Computed values

## AlOSc3 (space group Pm-3m)
r2SCAN meta-GGA results
volume: 16.7 Å³ per atom

## CoGaSe3 (space group Pmn21), no spin
r2SCAN+rVV10 results
volume: 21.3 Å³ per atom

## CrGeTm (space group I4/mmm)
r2SCAN meta-GGA results
volume: 19.4 Å³ per atom

## SrMgZnP2 (space group P3m1)
LAK results
volume: 22.2 Å³ per atom

## CuMgPd (space group Ama2)
r2SCAN meta-GGA results
volume: 14.3 Å³ per atom

## Fe3Zn3As4 (space group P-6m2)
r2SCAN+rVV10 results
volume: 17.0 Å³ per atom

## O4WZn (space group P2/c)
r2SCANh results
volume: 10.9 Å³ per atom
lab value: volume = 11.03 Å³/atom (diffraction)

## ReCoB (space group Pnma)
r2SCAN meta-GGA results
volume: 9.8 Å³ per atom
lab value: volume = 9.94 Å³/atom (diffraction)

## Cs3MgInSn3 (space group P21/m)
r2SCAN meta-GGA results
volume: 46.3 Å³ per atom

## CaO12Sn3Ta2 (space group P2/c)
r2SCAN+rVV10 results
volume: 12.1 Å³ per atom

## AgSbSe (space group Pnma)
r2SCAN+rVV10 results
volume: 28.9 Å³ per atom

## CoMn3Th2 (space group P63/mmc)
r2SCAN meta-GGA results
volume: 18.9 Å³ per atom